First-principles data

hcp Co
functional: SCAN
mean atomic volume: 10.4 Å^3/atom
expt.: volume = 11.07 Å³/atom (diffraction)

ordered Ga0.5Al0.5P (space group P3m1, #156)
functional: DFT-PBE
mean atomic volume: 20.9 Å^3/atom

lithium bismuth sulfide Li3BiS3 (space group R3c, #161)
functional: MACE-MPA-0 (machine-learned potential)
mean atomic volume: 20.5 Å^3/atom

MoSSe (space group P-6m2), +1% biaxial strain in the (0001) plane
functional: DFT (LDA)
mean atomic volume: 18.3 Å^3/atom

sodium bromide NaBr (space group Pm-3m, #221)
functional: DFT-PBE
mean atomic volume: 26.0 Å^3/atom
expt.: NaBr (Fm-3m): volume = 26.64 Å³/atom (diffraction)

ordered Y3Sc0.5Ga0.5N4 (space group C2/m, #12)
functional: DFT-PBE
mean atomic volume: 13.8 Å^3/atom

titanium niobium nitride Ti5NbN6 (space group P-3m1, #164), +2.25% uniaxial strain along [1-100]
functional: DFT-r2SCAN
mean atomic volume: 9.8 Å^3/atom

SnGe2Se3 (space group P-3m1, #164)
functional: DFT-PBEsol
mean atomic volume: 23.8 Å^3/atom